First-principles data

When CoFe (Pm-3m) is measured, the volume is 11.66 Å³/atom (diffraction). Within SevenNet-l3i5 (machine-learned potential), CsCl-type CoFe is found to have a volume of 11 Å³/atom.

Within DFT-LDA, ordered Zr0.5Ti0.5Si0.75Ge0.25 in Pm (+2.4% biaxial strain in the (100) plane) is found to have a volume of 16 Å³/atom.

Within PET-MAD-S 1.6 (machine-learned potential), Mg3Al2N4 in C2/c (+3% uniaxial strain along [001]) is found to have a volume of 11 Å³/atom.

Within DFT (PBEsol), Hf2Mo3N5 in I4/mmm is found to have a volume of 11 Å³/atom.